Task: estimate the r²SCAN result for Pd₃Se₄(0001) surface in R3̄m.
Answer: surface energy 0.12 J/m²

Task: estimate the r²SCAN result for rhombohedral Fe₁₇Y₂(011̄2) surface in R3̄m.
Answer: surface energy 2.12 J/m²

Task: estimate the r²SCAN result for a H interstitial in HfYN₂ in R3̄m.
Answer: binding energy of one added H atom -0.88 eV, volume that one added H atom takes up 3.5 Å³ and change of the cell's net moment with one H atom added 0.00 μB

Task: estimate the r2SCANh result for ordered Sr₀.₂₅Ca₅.₇₅TiO₈ in Cmmm.
Answer: calculated band gap with spin-orbit coupling 4.87 eV, density 3.39 g/cm³ and energy above competing phases 27 meV/atom

Q: What does r²SCAN give for Sc₂Y₂Ge₂O in I4/mmm (spin polarization neglected)?
A: The density is 5.15 g/cm³, the cohesive energy is 5.47 eV/atom and the states at Fermi level is 1.171 per eV per atom.

Task: estimate the r2SCAN+U result for FeMg₃O₄ in C2/m.
Answer: volume 9.6 Å³ per atom

Task: estimate the r2SCAN+rVV10 result for the (102) surface of Ag2InAlTe4 in I-4.
Answer: surface energy 0.45 J/m²

Task: estimate the r²SCAN result for Zn₂Ca₂Te in R3̄m (spin polarization neglected).
Answer: density 4.35 g/cm³, cohesive energy 2.73 eV/atom and states at Fermi level 0.421 per eV per atom

Q: What does DFT-LDA give for MgSi in P21/m?
A: The bulk modulus is 65 GPa.

Q: What does r2SCAN+rVV10 give for AgNO2 in Imm2?
A: The density is 4.99 g/cm³, the energy above competing phases is 103 meV/atom and the cohesive energy is 3.60 eV/atom.
Experiment gives it a density of 4.453 g/cm³ (orthorhombic, 299 K).

Q: What does r2SCAN+U+rVV10 give for hausmannite (Mn₃O₄)?
A: The net moment is 0.00 μB per atom.
In experiments on it, the saturation moment per atom is 0.264 μB (body-centred tetragonal, 0 K).

Task: estimate the r²SCAN result for GaBa₃N in Pnma.
Answer: volume 33.4 Å³ per atom

Q: What does r²SCAN give for PbSr₂BaF₈(112) surface in I4/mmm?
A: The surface energy is 0.36 J/m².

Task: estimate the r²SCAN result for Mg3In2Ge3 in Pnma.
Answer: density 4.76 g/cm³, energy above competing phases 139 meV/atom, cohesive energy 2.75 eV/atom and states at Fermi level 0.21 per eV per atom

Task: estimate the r²SCAN result for Mo₈BC₇ in Fm3̄m (spin polarization neglected).
Answer: density 8.57 g/cm³, cohesive energy 6.42 eV/atom and states at Fermi level 0.561 per eV per atom

Task: estimate the HSE result for Lu2Si2O7 in C2/m.
Answer: calculated band gap 6.54 eV
In the lab, Lu2Si2O7 (C2/m) shows an optical gap of 7.15 eV (10 K, exciton peak in synchrotron VUV luminescence excitation).

Q: What does r2SCAN+rVV10 give for a neutral Se-site vacancy in Mg₂SiSe₄ in Pnma (selenium chemical potential at its upper limit)?
A: The defect formation energy is 2.66 eV.

Task: estimate the r²SCAN result for SnAg₅Mg₂ in P4/mmm.
Answer: volume 18.4 Å³ per atom

Q: What does HSE give for GaNdGe₂O₇ in P2₁/c (remark: 4f levels left out)?
A: The calculated band gap is 5.01 eV.

Task: estimate the r²SCAN result for Zr4BN in R-3m.
Answer: shear modulus 53 GPa and Young's modulus 139 GPa

Q: What does r²SCAN give for Fe₄GeAs₃ in Pm?
A: The volume is 14.0 Å³ per atom.

Task: estimate the the study of doping limits (r2SCAN+rVV10, against HSE06's band edges) result for ordered LiGaTe₀.₅S₁.₅ in C2.
Answer: n-type doping limit below the conduction-band bottom 0.98 eV, p-type doping limit above the valence-band top 0.67 eV and lower doping limit 0.67 eV

Q: What does r2SCAN+rVV10 give for CsGdZnTe3 in Cmcm?
A: The largest atomic moment is 7.01 μB, the magnetisation is 0.00 T and the lead of parallel spins over the best other order is -1 meV per magnetic atom.

Q: What does r²SCAN give for Chevrel phase Mo₆CaS₈(112̄0) surface?
A: The work function is 5.28 eV.

Q: What does r²SCAN give for interstitial He in TaTe4 in P4/mcc?
A: The binding energy of one added He atom is -0.06 eV, the volume that one added He atom takes up is 10.9 Å³ and the change of the cell's net moment with one He atom added is 0.00 μB.

Task: estimate the r2SCAN+rVV10 result for ZrCoF₆ in R3̄.
Answer: energy of formation -3.36 eV per atom

Task: estimate the r²SCAN result for HeV₁₂Mo₂₄C₂₄ in R3̄ (spin polarization neglected).
Answer: energy of formation -0.22 eV per atom

Task: estimate the r²SCAN result for BaSiF₆(551) surface in F4̄3m.
Answer: surface energy 0.32 J/m²

Q: What does r2SCAN+rVV10 give for K2GeBr4Cl2 in I4/mmm?
A: The volume is 28.4 Å³ per atom.

Q: What does r2SCAN+rVV10 give for GaInHgS₄ in I4̄?
A: The shear modulus is 18 GPa and the Young's modulus is 46 GPa.

Task: estimate the r²SCAN result for ordered W₀.₆₂₅Mo₀.₃₇₅(001) surface in P4/mmm.
Answer: surface energy 3.61 J/m²

Task: estimate the HSE result for Cd₃TeSe₂ in Cc.
Answer: calculated band gap 1.45 eV